Simulation summary

With rev-vdW-DF2, we obtain for Sc2Ge2Te5 (space group #164) ((0001) in-plane biaxial strain of -2.4%) an out-of-plane strain ε⊥ for the (0001) orientation of 1.688 %.

With PBE, we obtain for barium titanium tin oxide (Ba2TiSnO6) (space group #225) an atomic volume of 13.8 Å^3/atom.

With PBE+U, we obtain for Fe4Se3F5 (space group #63) (remark: not the ground state) a net magnetic moment μ of 1.26 Bohr magnetons per atom.

Calculations on zincblende CdS (space group #216) (at 4 GPa) with PBEsol yield a unit-cell edge length a of 5.724 angstrom, a calculated density of 5.117 g/cm3, a mean nearest-neighbor separation of 2.478 angstrom, a smallest first-neighbour distance of sulfur of 2.478 angstrom, a longest S bond length in the first coordination shell of 2.478 angstrom and a relative volume change of -5.585 %. In the lab, CdS (cF8, F-43m) at ambient pressure shows a = 5.83 Å. In the lab, CdS (cubic, F-43m) at ambient pressure shows a density of 4.82 g/cm³.

Calculations on α-Zr ((10-10) in-plane biaxial strain of -3%) with PBE yield an atomic volume of 22.6 Å^3/atom. When unstrained Zr (P63/mmc) is measured, the volume is 23.28 Å³/atom (diffraction).

With PBEsol, we obtain for Zr2NO (space group #166) (at 7.5 GPa) a unit-cell edge length a of 3.183 angstrom, a lattice parameter c of 15.66 angstrom, a calculated density of 7.699 g/cm3 and a mean nearest-neighbor separation of 2.232 angstrom.

With PBEsol, we obtain for Cd3Zn2O5 (space group I4/mmm) (on the lattice of Mg3Zn2O5) (remark: doubtful: the gap is so narrow that the bands may be crossed or inverted) a computed direct gap Eg,dir of 2.105 eV. Experiment gives Cd0.6Zn0.4O (alloy, Fm-3m) a smallest direct gap of 2.7 eV (film).

With HSE06@PBE, we obtain for GeSi5C6 (space group #156) a computed band gap Eg of 2.07 eV.

Calculations on WMo3S7Te (space group #156) ((0001) in-plane biaxial strain of +2%) with PBE+D3(BJ) yield an out-of-plane strain ε⊥ for the (0001) orientation of -0.654 %.

Calculations on cadmium zinc tin oxide (CdZnSn2O6) (space group #146) ([0001]–[11-20] shear strain: +2.4%) with PBE yield a mean nearest-neighbor separation of 2.084 angstrom, a smallest first-neighbour distance of cadmium of 2.221 angstrom and a longest Cd bond length in the first coordination shell of 2.561 angstrom.

With PBE, we obtain for NaLaHf2O6 (space group Amm2) (started as Cm) an atomic volume of 13.9 Å^3/atom.

With TPSS, we obtain for Ge2PbC3 (space group #156) ([0001] axis strained uniaxially by -1.5%) a mean density of states in a window of roughly ±0.2 eV centred on EF of 0.143 states/eV per atom.